Calculated properties

crystal; symmetry; case; method; result; measured
skippenite (Bi2TeSe2); R-3m; -; optB86b-vdW; formation enthalpy -0.30 eV per atom; formation enthalpy -128 kJ/mol, or -0.265 eV/atom
Mg2Zr3Pd3; P63/mcm; -; DFT-r2SCAN; volume 18.8 A^3/atom; -
La4ThN5; I4/m; -; r²SCAN, harmonic; "r2SCAN frequency of the lowest optical mode at Γ (negative values denote imaginary frequencies) 92 cm-1; r2SCAN maximum zone-center phonon frequency without the nonanalytic correction 416 cm-1; r2SCAN minimum phonon frequency ω_min over cell-doubling modes (< 0 if imaginary) 61 cm-1; phonon ω_min (r2SCAN, negative if imaginary, else 0) 0 cm-1; r²SCAN maximum phonon frequency ω_max 472 cm-1; phonon DOS centroid (r2SCAN) 204 cm-1"; -
CsSb2F7 (101) surface; C2/c; -; DFT-r2SCAN; surface formation energy 0.16 J m⁻²; -
WPd4 (0001) surface; R-3m; -; r²SCAN+rVV10; WF 5.45 eV; -
In2O2(TeO3); P21/c; -; DFT-r2SCAN; volume 14.7 A^3/atom; -
Ba2Pd10H; Cmm2; -; DFT-r2SCAN; "theoretical density 9.42 g/cm^3; decomposition energy (negative if stable) -5 meV per atom; cohesive energy 4.01 eV per atom; DOS(EF) 0.86 per eV per atom"; -
SmMnSi2; Cmcm; -; DFT-r2SCAN; "theoretical density 6.05 g/cm^3; decomposition energy (negative if stable) -11 meV per atom; DOS(EF) 0.28 per eV per atom"; -
ScZrN2 (10-14) surface; R-3m; slab: large; RPBE; adsorption energy of OH calculated with the RPBE functional -1.027 eV; -
ordered Cd0.75Zn0.25S (110) surface; P-43m; -; r²SCAN+rVV10; "χ (semilocal DFT) 4.62 eV; ionisation energy I at the semilocal level 6.34 eV"; -
β-As2Te3; R-3m; -; r²SCAN+D4; total magnetic moment per atom 0.00 Bohr magnetons per atom; -
HfTa4Mo5 (105) surface; P4/mmm; -; DFT-r2SCAN; surface formation energy 2.70 J m⁻²; -
YSc3O6; P21/m; start: r²SCAN; GW (G0W0@r²SCAN); calculated E_gap 4.91 eV; -
ThGa2; P6/mmm; -; DFT-r2SCAN; formation enthalpy -0.73 eV per atom; ThGa2 (I41/amd): formation enthalpy -165.3 kJ/mol (298.15 K, high-temperature gallium solution calorimetry)
MnFeSi2 (100) surface; P21; -; DFT-r2SCAN; WF 4.51 eV; -
Mg2TiRh3; Cmmm; -; DFT-r2SCAN; "√⟨v_F²⟩ 5.97 10⁵ m/s; Drude plasma frequency for E ∥ a 4.51 eV; plasma frequency for light polarized along b 4.41 eV; Drude plasma frequency for E ∥ c 4.35 eV"; -